First-principles data

compound, symmetry, case, method, remark, result, expt.
MnFePd2, I-4m2, on the lattice of MnFeNi2, DFT-PBEsol, -, density of states within about 0.2 eV of the Fermi level 1.106 states/eV per atom; mean Fermi velocity 2.569 10⁵ m/s; spin polarisation near the Fermi level -19.64 %; largest spin moment on one atom 3.063 μB, -
HfZrO4, I41/a, -, DFT (LDA), doubtful: it includes the strain energy of another functional's geometry, formation energy -3.9 eV/atom, -
SiGe, P63/mmc, +1.2% uniaxial strain along [11-20], Tersoff (force field), -, lowest optical phonon at the zone centre (negative if imaginary) 75.98 cm⁻¹, -
V₂SiN₂S₂, "P6̄m2, No. 187", "-2.4% biaxial strain parallel to (0001), zero out-of-plane strain", MACE-MPA-0 (machine-learned potential), without LO-TO splitting, highest zone-center phonon frequency 832 cm-1, -
WMoS2Se2, P-6m2, -, GFN1-xTB (tight binding), doubtful: it relaxed to a cell whose proportions differ from the given one's by over 8%, lowest optical phonon at the zone centre (negative if imaginary) 24.30 cm⁻¹, -
LiNiIn4, I4/mcm, -, DFT-PBE, -, largest spin moment on one atom 0.000 μB, -
TaHfN₂, "P6̄m2, No. 187", keeping the HfWN₂ lattice, PET-OMat-S (machine-learned potential), without LO-TO splitting, highest zone-center phonon frequency 583 cm-1, -
IrCo₂Si₆, "P3̄m1, No. 164", -, DFT-r2SCAN, -, volume 13 Å³/atom, -
cubic PbZrO3, Pm-3m, -, PET-OMat-S (machine-learned potential), -, volume 15 Å³/atom, "PbZrO3 (Pbam): volume 14.27 Å³/atom (100 K, diffraction)"
CuPt-ordered In₀.₅Ga₀.₅Sb, -, -, DFT-PBEsol, -, volume 32 Å³/atom, -
Zn₂Cd₃Mg₃S₈, "C2/m, No. 12", under 1.5 GPa pressure, DFT-PBE, -, calculated band gap 0.8 eV, -
HfSnS₄, "P3̄m1, No. 164", -, PBE+D3(BJ), -, density 5.344 g/cm³; mean distance to the nearest neighbour 2.558 Å; lattice constant a 3.631 Å; lattice constant c 11.58 Å; mean distance from the Hf site to its 6 nearest neighbours 2.543 Å, -
Ni₂Co₂SiGe, "P3m1, No. 156", -, DFT-PBE, doubtful, volume 11 Å³/atom, -
Fe7Pt4Ni3, Pm, -, RPBE, doubtful: it includes the strain energy of another functional's geometry, formation energy -0.1 eV/atom, -
ScSb3Se2Te4, -, sheet, DFT-PBEsol, doubtful, electron affinity 4.1 eV, -
WTi, "Cmmm, No. 65", "(010) biaxial strain, ε = +1.6%", TPSS, -, density of states within about 0.2 eV of the Fermi level 1.427 states/eV per atom; mean Fermi velocity 3.873 10⁵ m/s, -
Fe2PbGeI2, -, sheet, DFT-PBEsol, -, work function 4.2 eV, -
Bi₂SeS₂, -, 2D form, DFT-PBEsol, -, calculated smallest direct gap 1.366 eV, -
Sn₂ZnCdO₆, "R3, No. 146", "(0001) biaxial strain, ε = +0.5%", DFT-PBE, -, mean electron effective mass 0.16 m_e, -
SnZnCdGeO₆, "R3, No. 146", -, DFT-PBE, -, mean electron effective mass 0.18 m_e, -
Ga₂InPAs₂, "Imm2, No. 44", -, DFT-PBEsol, -, volume 24 Å³/atom, -
TiSn3S4Se4, C2/m, +1.2% uniaxial strain along [001], DFT-r2SCAN, -, longest distance from S to its first shell of neighbours 2.604 Å; mean transverse strain -0.288 %, -
Ti₂ZrHfO₈, "Pm, No. 6", "(001) biaxial strain, ε = -0.8%", DFT-PBE, -, lattice constant a 6.215 Å; lattice constant b 3.893 Å; lattice constant c 9.462 Å; density 3.579 g/cm³; mean distance to the nearest neighbour 1.899 Å; shortest distance from Hf to its first shell of neighbours 1.958 Å, -
KH₂PO₃S, "Cm, No. 8", -, DFT-PBEsol, -, shortest distance from K to its first shell of neighbours 2.829 Å; longest distance from K to its first shell of neighbours 3.024 Å, -
MgZn4S5, R3m, -, DFT-PBE, -, elastic Debye temperature 344.9 K, -
VTiGe₄, "F222, No. 22", "ε_[100] = -1.6%, uniaxial", DFT-PBE, -, longest distance from Ti to its first shell of neighbours 2.862 Å; mean transverse strain 0.301 %, -
Al₄CoPt, "I422, No. 97", -, RPBE, -, bulk modulus 117 GPa, -
Co₆YCeB₄, "P6/mmm, No. 191", "(0001) biaxial strain, ε = +3%", DFT-PBEsol, -, "density of states within about 0.4 eV of the Fermi level 0.686 states/eV per atom; mean in-plane stress, positive in tension 9.688 GPa", -
Sc₂GaBN₄, "P3m1, No. 156", -, DFT-PBEsol, -, hole mass (harmonic mean over directions) 1.501 m_e, -
ZnHgSeTe, "R3m, No. 160", "(101̄0) biaxial strain, ε = -2%", DFT-r2SCAN, -, "energy relative to the unstrained cell 6.204 meV/atom; mean in-plane stress, positive in tension -1.681 GPa", -
CoCu5, P-3m1, -, EAM (force field), -, bulk modulus 136 GPa, -
defect chalcopyrite mercury gallium selenide, -, "(110) biaxial strain, ε = -2%", DFT-PBEsol, -, volume 25 Å³/atom, -